Calculations on Mg3Au2In (#123) with MACE-MPA-0 (machine-learned potential) yield a bulk modulus K of 54 GPa.

With HISS, we obtain for Zr2RuCo3 (#166) a calculated E_gap of 0.00 eV.

With r2SCAN+D3(BJ), we obtain for Hf2Zr2S3Se5 (#156) a lattice parameter along the a axis of 3.723 Å, a c-axis lattice parameter of 24.29 Å, a calculated density of 5.869 g/cc, a mean nearest-neighbour (NN) spacing of 2.615 Å, a shortest bond length from Hf to its first coordination sphere of 2.548 Å and a longest Hf bond length in the first coordination shell of 2.674 Å.

Calculations on RuPtAl2 (#47) with MACE-MPA-0 (machine-learned potential) (remark: without LO-TO splitting) yield a top zone-centre optical mode of 374 cm^-1.

With PBEsol, we obtain for Au2AgAl (#71) a bulk modulus K of 140 GPa.

Calculations on CaInAlGe2 (#156) with PET-OMAD-S (machine-learned potential) yield a G_VRH of 25.00 GPa, a Young's modulus (Voigt–Reuss–Hill average) of 64.60 GPa, an elastic constant C11 of 102.7 GPa, an elastic constant C12 of 38.87 GPa, an elastic constant C13 of 30.68 GPa and an elastic constant C33 of 70.37 GPa.

With DD-r2SCANH, we obtain for PbB2GeO6 (#148) a calculated minimum direct energy gap of 7.256 eV.

With HSE06, we obtain for CaCu2In (#123) a θD^el of 245.4 K.

With PET-OMAD-S (machine-learned potential), we obtain for B5N4Sb (#82) an enthalpy of formation of -0.23 eV/atom.

With PBEsol, we obtain for Ba6NaCd2In3 (#71) (+2% biaxial strain in the (010) plane, other dimensions held) a frequency of the lowest Γ-point optical mode (negative values denote imaginary frequencies) of 23.58 cm^-1.

With PBEsol on HSE06 bands + spin-orbit coupling, we obtain for α-SnS (Pnma) (+3% biaxial strain in the (100) plane) a mean mobility of electrons over crystal directions at 300 K of 147.7 cm²/Vs, a μn (∥ strain plane, avg., 300 K) of 156.9 cm²/Vs, an electron mobility perpendicular to the strained plane at 300 K of 129.2 cm²/Vs, a μh (strain-plane average, 300 K) of 20.02 cm²/Vs and a hole mobility perpendicular to the strained plane at 300 K of 32.14 cm²/Vs. Experimentally, SnS (Pnma) has an electron mobility of 8.3 cm²/(V s) (polycrystal, n-type, grain-boundary scattering present) and a hole mobility of 7.32 cm²/(V s) (polycrystal, 9e+14 carriers per cm³, 295 K, Hall mobility, van der Pauw Hall effect).

Calculations on Hg4SnS4Te (#160) with r2SCAN yield an enthalpy of formation of -0.14 eV/atom.

With N12, we obtain for Sn3SeS2 (#12) a highest Γ-point phonon frequency of the simulation cell of 194.2 cm^-1.

Calculations on NiCoSe2 (#166) with LDA yield a calculated E_gap of 0.00 eV.

Calculations on IrCuZnSn (#119) with optPBE-vdW yield a density of electronic states g(E) within roughly 0.2 eV on either side of the Fermi level of 0.420 states/eV per atom and an average Fermi velocity of 4.639 10⁵ m/s.

Calculations on magnesium telluride (#216) (-0.8% biaxial strain in the (001) plane) with PET-OMat-S (machine-learned potential) yield a direction-averaged lattice contribution to the thermal conductivity at 300 K of 13.24 W/mK, a lattice thermal conductivity perpendicular to the c axis at 300 K of 13.00 W/mK, a c-axis lattice thermal conductivity at 300 K of 13.71 W/mK and a lattice thermal conductivity (κxx + κyy + κzz)/3 at 300 K with one isotope per element of 13.69 W/mK.

Calculations on ordered CdSe0.2Te0.8 (#44) with r2SCAN yield a frequency of the lowest Γ-point optical mode (negative values denote imaginary frequencies) of 29.66 cm^-1, a direction-averaged lattice contribution to the thermal conductivity at 300 K of 4.231 W/mK and a lattice thermal conductivity (κxx + κyy + κzz)/3 at 300 K with one isotope per element of 4.272 W/mK.

Calculations on Cs4Na2Li2TeSe3 (#42) (at 6 GPa) with B3LYP yield a calculated E_gap of 3.54 eV.

Calculations on Sr2BiSbO6 (R-3) (at 2 GPa) with r2SCAN yield a frequency of the lowest Γ-point optical mode (negative values denote imaginary frequencies) of 67.28 cm^-1, an orientationally averaged electronic relative permittivity εr,∞ of 4.580, a directionally averaged long-wavelength refractive index of 2.140 and a birefringence (ne − no) of -0.082.

Calculations on AlBP2 (#156) (at 10 GPa) with LC-ωPBE yield a volume per atom of 14.4 Å³ per atom.

Calculations on Mg2Ge2PBi3 (#5) with r2SCAN (remark: doubtful: differences from other cells or methods may come from unequal k-meshes, smearings or other settings) yield a frequency of the lowest Γ-point optical mode (negative values denote imaginary frequencies) of 30.13 cm^-1.

Calculations on Mg3SSe2 (#71) (+1% biaxial strain in the (001) plane) with HSE06+BSE yield a BSE refractive index at 589 nm of 2.651.

Calculations on TiRh3 (Pm-3m) (-1.5% uniaxial strain along [001]) with rMS-RPBEl yield a volume per atom of 13.9 Å³ per atom. In experiments on unstrained TiRh3 (Pm-3m), the volume is 13.96 Å³/atom (diffraction).

Calculations on Li2Sc2Se3Te (#5) with PET-MAD-S 1.6 (machine-learned potential) yield a frequency of the lowest Γ-point optical mode (negative values denote imaginary frequencies) of 59.45 cm^-1.

Calculations on Ta4RuCo (I422) with r2SCAN yield a frequency of the lowest Γ-point optical mode (negative values denote imaginary frequencies) of 81.59 cm^-1.

With HSE12s, we obtain for B4P3Sb (#156) (+1% uniaxial strain along [1-100]) a calculated E_gap of 0.41 eV.

Calculations on TlRbBi2S4 (#5) with r2SCAN yield a calculated E_gap of 1.21 eV.

With HSE06, we obtain for In4AlP2As3 (R3m) a calculated E_gap of 1.04 eV.

With PET-MAD-S 1.6 (machine-learned potential), we obtain for Zr2TiVAs2 (#71) a highest Γ-point phonon frequency of the simulation cell of 308.0 cm^-1 and an energy of mixing ΔE_mix (reference states: ZrTiAs and ZrVAs, both in space group I4/mmm) of -15.81 meV atom⁻¹.

With LDA, we obtain for YRu2Ge2 (I4/mmm) a volume per atom of 16.9 Å³ per atom. In the lab, it shows a volume of 17.56 Å³/atom (diffraction).

Calculations on PtIn2 (Fm-3m) (-1.2% biaxial strain in the (111) plane) with PET-OMAD-S (machine-learned potential) yield a volume per atom of 21.4 Å³ per atom. In experiments on unstrained PtIn2 (Fm-3m), the volume is 21.37 Å³/atom (diffraction).

Calculations on Ca3S2Se (#164) (-1.2% biaxial strain in the (10-10) plane) with PET-MAD-S 1.6 (machine-learned potential) yield a volume per atom of 23.8 Å³ per atom.